Calculated properties

## Ba$_{5}$Bi$_{2}$ (C2/c)
r2SCAN+rVV10 results
ratio of bulk to shear moduli (K/G): 1.92
longitudinal wave speed c$_{L}$: 2.43 km s⁻¹
shear wave velocity: 1.35 km s⁻¹
average sound velocity: 1.50 km s⁻¹
Θ$_{D}$: 122 K
minimum phonon thermal conductivity: 0.21 W/mK

## ZrRhSb (F-43m)
DFT-r2SCAN results
ratio of bulk to shear moduli (K/G): 2.15
longitudinal wave speed c$_{L}$: 5.35 km s⁻¹
shear wave velocity: 2.87 km s⁻¹
average sound velocity: 3.20 km s⁻¹
Θ$_{D}$: 347 K
minimum phonon thermal conductivity: 0.82 W/mK

## BaPtAg$_{2}$ (R3m)
DFT-r2SCAN results
remark: metallic, and in good metals electrons carry most of the heat
ratio of bulk to shear moduli (K/G): 2.60
longitudinal wave speed c$_{L}$: 3.01 km s⁻¹
shear wave velocity: 1.52 km s⁻¹
average sound velocity: 1.70 km s⁻¹
Θ$_{D}$: 172 K
minimum phonon thermal conductivity: 0.38 W/mK

## CrBr$_{2}$Cl (C2/m)
r2SCAN+U+rVV10 results
ratio of bulk to shear moduli (K/G): 1.71
longitudinal wave speed c$_{L}$: 3.05 km s⁻¹
shear wave velocity: 1.75 km s⁻¹
average sound velocity: 1.94 km s⁻¹
Θ$_{D}$: 197 K
minimum phonon thermal conductivity: 0.42 W/mK

## V$_{3}$Sb$_{2}$ (C2/m)
DFT-r2SCAN results
remark: metallic, and in good metals electrons carry most of the heat
ratio of bulk to shear moduli (K/G): 1.03
longitudinal wave speed c$_{L}$: 4.46 km s⁻¹
shear wave velocity: 2.90 km s⁻¹
average sound velocity: 3.18 km s⁻¹
Θ$_{D}$: 357 K
minimum phonon thermal conductivity: 0.81 W/mK
expt.: V3Sb2 (Fe3Sn2-type, rhombohedral, R-3m): Debye temperature 237 K (powder, calorimetric, specific heat)

## Cr$_{3}$Fe$_{2}$Si$_{2}$ (R3m)
DFT-r2SCAN results
remark: metallic, and in good metals electrons carry most of the heat
ratio of bulk to shear moduli (K/G): 1.28
longitudinal wave speed c$_{L}$: 6.91 km s⁻¹
shear wave velocity: 4.27 km s⁻¹
average sound velocity: 4.71 km s⁻¹
Θ$_{D}$: 626 K
minimum phonon thermal conductivity: 1.7 W/mK

## trirutile-type NiTa$_{2}$O$_{6}$
r2SCAN+U results
ratio of bulk to shear moduli (K/G): 2.20
longitudinal wave speed c$_{L}$: 6.33 km s⁻¹
shear wave velocity: 3.37 km s⁻¹
average sound velocity: 3.76 km s⁻¹
Θ$_{D}$: 499 K
minimum phonon thermal conductivity: 1.4 W/mK

## Ni2TbP2 (I4/mmm, No. 139)
DFT-r2SCAN results
remark: metallic, and in good metals electrons carry most of the heat
ratio of bulk to shear moduli (K/G): 1.70
longitudinal wave speed c$_{L}$: 5.91 km s⁻¹
shear wave velocity: 3.40 km s⁻¹
average sound velocity: 3.77 km s⁻¹
Θ$_{D}$: 466 K
minimum phonon thermal conductivity: 1.2 W/mK

## La$_{3}$RhAg (Cmcm)
DFT-r2SCAN results
remark: metallic, and in good metals electrons carry most of the heat
ratio of bulk to shear moduli (K/G): 4.01
longitudinal wave speed c$_{L}$: 2.87 km s⁻¹
shear wave velocity: 1.24 km s⁻¹
average sound velocity: 1.40 km s⁻¹
Θ$_{D}$: 136 K
minimum phonon thermal conductivity: 0.31 W/mK

## LaRhGeO (P4/nmm)
DFT-r2SCAN results
remark: metallic, and in good metals electrons carry most of the heat
ratio of bulk to shear moduli (K/G): 2.07
longitudinal wave speed c$_{L}$: 4.56 km s⁻¹
shear wave velocity: 2.47 km s⁻¹
average sound velocity: 2.76 km s⁻¹
Θ$_{D}$: 310 K
minimum phonon thermal conductivity: 0.76 W/mK

## Y$_{2}$Zr$_{3}$Ni$_{2}$ (C2/m)
DFT-r2SCAN results
remark: metallic, and in good metals electrons carry most of the heat
ratio of bulk to shear moduli (K/G): 2.54
longitudinal wave speed c$_{L}$: 4.35 km s⁻¹
shear wave velocity: 2.21 km s⁻¹
average sound velocity: 2.47 km s⁻¹
Θ$_{D}$: 264 K
minimum phonon thermal conductivity: 0.62 W/mK

## InIr$_{2}$O$_{6}$ (P2$_{1}$/m)
DFT-r2SCAN results
ratio of bulk to shear moduli (K/G): 2.35
longitudinal wave speed c$_{L}$: 5.67 km s⁻¹
shear wave velocity: 2.95 km s⁻¹
average sound velocity: 3.31 km s⁻¹
Θ$_{D}$: 436 K
minimum phonon thermal conductivity: 1.3 W/mK

## MnAl$_{2}$Sb$_{2}$(PO$_{4}$)$_{6}$ (R-3)
r2SCAN+U results
ratio of bulk to shear moduli (K/G): 1.61
longitudinal wave speed c$_{L}$: 6.77 km s⁻¹
shear wave velocity: 3.94 km s⁻¹
average sound velocity: 4.37 km s⁻¹
Θ$_{D}$: 567 K
minimum phonon thermal conductivity: 1.5 W/mK

## γ-In$_{2}$S$_{3}$ (P-3m1)
r2SCAN+rVV10 results
ratio of bulk to shear moduli (K/G): 1.92
longitudinal wave speed c$_{L}$: 3.80 km s⁻¹
shear wave velocity: 2.11 km s⁻¹
average sound velocity: 2.35 km s⁻¹
Θ$_{D}$: 247 K
minimum phonon thermal conductivity: 0.56 W/mK

## Mg$_{7}$Zr (I4/mmm)
DFT-r2SCAN results
remark: metallic, and in good metals electrons carry most of the heat
ratio of bulk to shear moduli (K/G): 1.48
longitudinal wave speed c$_{L}$: 6.02 km s⁻¹
shear wave velocity: 3.59 km s⁻¹
average sound velocity: 3.97 km s⁻¹
Θ$_{D}$: 420 K
minimum phonon thermal conductivity: 0.93 W/mK

## LaY$_{2}$In$_{3}$ (P4/mmm)
DFT-r2SCAN results
remark: metallic, and in good metals electrons carry most of the heat
ratio of bulk to shear moduli (K/G): 2.30
longitudinal wave speed c$_{L}$: 3.74 km s⁻¹
shear wave velocity: 1.96 km s⁻¹
average sound velocity: 2.19 km s⁻¹
Θ$_{D}$: 215 K
minimum phonon thermal conductivity: 0.46 W/mK

## FeN (F-43m)
DFT-r2SCAN results
ratio of bulk to shear moduli (K/G): 2.77
longitudinal wave speed c$_{L}$: 6.86 km s⁻¹
shear wave velocity: 3.39 km s⁻¹
average sound velocity: 3.80 km s⁻¹
Θ$_{D}$: 510 K
minimum phonon thermal conductivity: 1.5 W/mK

## FeCo$_{7}$ (P4/mmm)
DFT-r2SCAN results
remark: metallic, and in good metals electrons carry most of the heat
ratio of bulk to shear moduli (K/G): 2.52
longitudinal wave speed c$_{L}$: 5.94 km s⁻¹
shear wave velocity: 3.03 km s⁻¹
average sound velocity: 3.40 km s⁻¹
Θ$_{D}$: 455 K
minimum phonon thermal conductivity: 1.4 W/mK

## Cr$_{5}$GeB$_{2}$ (I4/mcm)
DFT-r2SCAN results
remark: metallic, and in good metals electrons carry most of the heat
ratio of bulk to shear moduli (K/G): 1.11
longitudinal wave speed c$_{L}$: 7.11 km s⁻¹
shear wave velocity: 4.55 km s⁻¹
average sound velocity: 5.00 km s⁻¹
Θ$_{D}$: 670 K
minimum phonon thermal conductivity: 1.8 W/mK

## Rh3Ir2Zn (P4/mmm)
DFT-r2SCAN results
remark: metallic, and in good metals electrons carry most of the heat
ratio of bulk to shear moduli (K/G): 1.86
longitudinal wave speed c$_{L}$: 5.49 km s⁻¹
shear wave velocity: 3.07 km s⁻¹
average sound velocity: 3.42 km s⁻¹
Θ$_{D}$: 424 K
minimum phonon thermal conductivity: 1.1 W/mK

## GaCrS$_{3}$ (C2/c)
DFT-r2SCAN results
ratio of bulk to shear moduli (K/G): 1.81
longitudinal wave speed c$_{L}$: 6.18 km s⁻¹
shear wave velocity: 3.49 km s⁻¹
average sound velocity: 3.88 km s⁻¹
Θ$_{D}$: 434 K
minimum phonon thermal conductivity: 1.0 W/mK

## FeRh4CuGa2 (P4/mmm)
DFT-r2SCAN results
remark: metallic, and in good metals electrons carry most of the heat
ratio of bulk to shear moduli (K/G): 2.38
longitudinal wave speed c$_{L}$: 5.67 km s⁻¹
shear wave velocity: 2.94 km s⁻¹
average sound velocity: 3.29 km s⁻¹
Θ$_{D}$: 415 K
minimum phonon thermal conductivity: 1.2 W/mK

## CoRuIr3 (C2/m)
DFT-r2SCAN results
remark: metallic, and in good metals electrons carry most of the heat
ratio of bulk to shear moduli (K/G): 2.02
longitudinal wave speed c$_{L}$: 5.45 km s⁻¹
shear wave velocity: 2.98 km s⁻¹
average sound velocity: 3.32 km s⁻¹
Θ$_{D}$: 415 K
minimum phonon thermal conductivity: 1.1 W/mK

## Sr$_{2}$MgSn (Fm-3m)
DFT-r2SCAN results
remark: metallic, and in good metals electrons carry most of the heat
ratio of bulk to shear moduli (K/G): 1.42
longitudinal wave speed c$_{L}$: 3.74 km s⁻¹
shear wave velocity: 2.25 km s⁻¹
average sound velocity: 2.49 km s⁻¹
Θ$_{D}$: 230 K
minimum phonon thermal conductivity: 0.44 W/mK